We ran PET-MAD-S 1.6 (machine-learned potential) on A15 Nb3Sn (remark: doubtful: the cell is unstable against strain in DFT) and found that its bulk elastic modulus is 137 GPa. In the lab, it shows a bulk modulus of 160 GPa (300 K).
We ran GGA-PBEsol on Mn2Mo3Pt2Ni3 in #123 and found that its elastic tensor component C13 is 162.3 GPa, its elastic tensor component C33 is 339.1 GPa, its elastic tensor component C44 is 139.2 GPa, its maximum local spin moment is 3.258 μB, its ν_H is 0.280 and its aggregate compressional wave velocity V_P is 5.478 km s⁻¹.